1. AgAl3 (Pmmm), on the lattice of NiAl3: DFT (r2SCAN) mean nearest-neighbour distance 2.647 Å, average of the 12 shortest interatomic distances from the Ag site 2.708 Å
2. δ-TaNO, -3% biaxial strain in the (001) plane: PET-MAD-S 1.6+D3(BJ) (machine-learned potential) (remark: without LO-TO splitting) ω_max(Γ) 767 cm^-1; vs experiment: unstrained TaNO (P21/c): highest zone-centre phonon 835 cm⁻¹ (powder, Raman at ambient conditions)
3. AgAlS2 (R-3m), +2% biaxial strain in the (0001) plane, other dimensions held: TASK calculated minimum vertical band gap 3.537 eV; vs experiment: unstrained AgAlS2 (I-42d): band gap 3.13 eV (single crystal, room-temperature gap)
4. BiAlF6 (R-3): DFT (PBEsol) (remark: without LO-TO splitting) ω_max(Γ) 589 cm^-1
5. ordered Si0.5Sn0.5 (P63mc): GFN1-xTB (tight binding) (remark: without LO-TO splitting) ω_max(Γ) 358 cm^-1
6. YHfZr2 (P4/mmm): hybrid DFT (HSE06) bulk modulus K 75 GPa
7. ordered Mg0.5Hg0.5S (R3m): DFT (PBEsol) cell volume per atom 24.0 Å3/atom
8. Ti2WNi (Fm-3m): HSEsol+SOC cell volume per atom 14.1 Å3/atom